Calculations on Na2LiO3 (Cm, monoclinic) with GGA-PBEsol yield a lowest optical phonon frequency at Γ (imaginary shown as negative) of 90.57 cm^-1, a ⟨ε∞⟩ of 2.630 and a directionally averaged long-wavelength refractive index of 1.622.
Calculations on rock-salt ZrN (biaxially strained by +1.6% in the (110) plane) with GGA-PBEsol yield a DOS within ~0.2 eV of EF of 0.329 states/eV per atom, a mean carrier speed at the Fermi energy of 10.08 10⁵ m/s, a direction-averaged Drude plasma frequency of 8.680 eV, a ⟨ρλ⟩ (orientational average) of 6.841 10⁻¹⁶ Ω m², a strain energy of 8.962 meV/atom and an avg. in-plane stress (+ = tension) of 7.569 GPa. When ZrN (Fm-3m) is measured, the plasma energy is 7.66 eV (film, 295 K, Drude-Lorentz fit to published optical spectra).